mercuric oxide (HgO) (P3221, trigonal) / HSE06@PBE / theoretical E_g: 2.18 eV; vs experiment: HgO (Pnma): band gap = 2.2 eV (at an unstated temperature)
Ga7N4P3 (R3m, rhombohedral) / DFT (PBEsol) / theoretical E_g: 0.00 eV
PbO (P4/nmm), on the lattice of SnO / HSE06 hybrid DFT / theoretical E_g: 0.86 eV; vs experiment: unstrained PbO (α, P4/nmm): band gap = 1.96 eV (direct)
V2TaMoO8 (Cmmm, orthorhombic), -2.25% [100] uniaxial strain / BLYP / theoretical E_g: 0.00 eV
HfWN2 (P-6m2, hexagonal), +4.5% equibiaxial strain in (0001) / optB88-vdW / theoretical E_g: 0.00 eV
SnGeSe2 (Pmn21, orthorhombic), -0.8% equibiaxial strain in (010) / SCAN / theoretical E_g: 0.41 eV
ScInAl2N4 (P3m1, trigonal), -1.5% equibiaxial strain in (11-20) / GW (G₀W₀@PBE) / theoretical E_g: 2.68 eV
InGaSe2 (P4/ncc, tetragonal) / r2SCAN+rVV10 / theoretical E_g: 0.00 eV
Nb8C5N (Cmmm, orthorhombic), -1.5% equibiaxial strain in (010) / r2SCAN meta-GGA / theoretical E_g: 0.00 eV
CsRbSnCl6 (F-43m) / rSCAN / theoretical E_g: 3.06 eV
cubic barium metaplumbate (Pm-3m, cubic) / HSEsol / theoretical E_g: 0.00 eV
wurtzite zinc selenide (P63mc, hexagonal), ε_biax = +2% in the (0001) plane, all other strains zero / HSE06@PBE / theoretical E_g: 2.00 eV; vs experiment: unstrained ZnSe (wurtzite, P63mc): band gap = 2.8 eV
Mg3Zn5S7Se (P3m1, trigonal) / LAK / theoretical E_g: 2.77 eV
spinel MgLu2S4 / DFT (PBEsol) / theoretical E_g: 1.72 eV
Cd2BeSSe2 (I-4m2, tetragonal) / r2SCAN meta-GGA / theoretical E_g: 1.72 eV
CaSrSn2O6 (Fm-3m, cubic) / HSE06@PBE / theoretical E_g: 3.38 eV
orthorhombic tin monosulfide (Pnma, orthorhombic), +1% strain along the [001] axis, no transverse cell relaxation / HSE06 hybrid DFT / theoretical E_g: 1.30 eV; vs experiment: unstrained SnS (alpha-SnS, orthorhombic Pnma): band gap = 1.05 eV
In4Te2SeS (Cm, monoclinic), -2.25% equibiaxial strain in (100) / DFT-LDA / theoretical E_g: 0.40 eV
MgZnIr4O8 (F-43m, cubic) / HSE06@PBE / theoretical E_g: 2.25 eV
W4Se7S (Cm, monoclinic) / PBE0@PBE / theoretical E_g: 1.92 eV
ZrSSe (P3m1, trigonal) / PBE+rVV10L / theoretical E_g: 0.38 eV; vs experiment: ZrSSe (alloy, P-3m1): band gap = 1.32 eV (optical absorption)
Ge3Si3N8 (Pm) / DFT (PBEsol) / theoretical E_g: 3.27 eV
PbSe, sheet, +1% uniaxial strain in its plane, at right angles to a shortest lattice vector, other dimensions held / HSE06 hybrid DFT / theoretical E_g: 1.66 eV
GePbO2 (P4mm, tetragonal) / DFT-LDA / theoretical E_g: 0.98 eV